SnNb2C MAX phase was studied in r²SCAN+D3, where its isotropic shear modulus equals 88.0 GPa, its tensile modulus (isotropic) equals 227 GPa, its Poisson's ratio of a randomly oriented polycrystal equals 0.288, its second-order elastic constant C11 equals 272 GPa, its second-order elastic constant C12 equals 108 GPa and its second-order elastic constant C13 equals 142 GPa. When it is measured, the Young's modulus is 216 GPa (211 MAX phase).

Within HSE06, beta-Ga2O3 is found to have an isotropic shear modulus of 79.7 GPa, a tensile modulus (isotropic) of 209 GPa, a Poisson's ratio of a randomly oriented polycrystal of 0.308, a second-order elastic constant C11 of 245 GPa, a second-order elastic constant C12 of 126 GPa and a second-order elastic constant C13 of 134 GPa. As measured, Ga2O3 (C2/m) has a shear modulus of 88 GPa (β, 298 K, Voigt average of measured single-crystal stiffnesses), a Young's modulus of 261 GPa (β, single crystal, nanomechanical resonators) and a Poisson's ratio of 0.31 (single crystal, resonant ultrasound spectroscopy).

Within OFR2, chalcopyrite-type ZnSiP2 is found to have an isotropic shear modulus of 56.9 GPa, a tensile modulus (isotropic) of 142 GPa, a Poisson's ratio of a randomly oriented polycrystal of 0.245, a second-order elastic constant C11 of 145 GPa, a second-order elastic constant C12 of 63.0 GPa and a second-order elastic constant C13 of 68.1 GPa.

Within PBE, B20 FeSi is found to have an isotropic shear modulus of 142 GPa, a tensile modulus (isotropic) of 350 GPa, a Poisson's ratio of a randomly oriented polycrystal of 0.233, a second-order elastic constant C11 of 384 GPa, a second-order elastic constant C12 of 136 GPa and a second-order elastic constant C13 of 136 GPa. Experiment gives FeSi (P213) a shear modulus of 116.5 GPa (ultrasonic interferometry with synchrotron X-rays), a Young's modulus of 310 GPa, a C11 of 346.3 GPa (single crystal, 6.5 K, ultrasonic pulse-echo) and a C12 of 113 GPa (single crystal, 300 K).

Within vdW-DF2, fcc Ag is found to have an isotropic shear modulus of 15.4 GPa, a tensile modulus (isotropic) of 42.6 GPa, a Poisson's ratio of a randomly oriented polycrystal of 0.385, a second-order elastic constant C11 of 73.3 GPa, a second-order elastic constant C12 of 56.1 GPa and a second-order elastic constant C13 of 56.1 GPa. As measured, it has a shear modulus of 29 GPa (polycrystal, cast block, average over directions, torsion), a Young's modulus of 82.7 GPa (isotropic), a Poisson's ratio of 0.37 (polycrystal, 295 K), a C11 of 124 GPa (A1, single crystal, 298 K, adiabatic) and a C12 of 93.7 GPa (single crystal, 298 K).

half-Heusler CoTiSb was studied in B3LYP, where its isotropic shear modulus equals 76.1 GPa, its tensile modulus (isotropic) equals 194 GPa, its Poisson's ratio of a randomly oriented polycrystal equals 0.276, its second-order elastic constant C11 equals 267 GPa, its second-order elastic constant C12 equals 84.0 GPa and its second-order elastic constant C13 equals 84.0 GPa. Experiment gives it a Young's modulus of 196 GPa (half-Heusler, polycrystal, PEM).

Within r²SCAN, Mn5Si3O12 garnet is found to have an isotropic shear modulus of 56.6 GPa, a tensile modulus (isotropic) of 151 GPa and a Poisson's ratio of a randomly oriented polycrystal of 0.336.

Within HSEsol, szomolnokite (FeSO4·H2O) is found to have an isotropic shear modulus of 27.1 GPa, a tensile modulus (isotropic) of 69.5 GPa, a Poisson's ratio of a randomly oriented polycrystal of 0.283, a second-order elastic constant C11 of 140 GPa, a second-order elastic constant C12 of 62.6 GPa and a second-order elastic constant C13 of 35.6 GPa.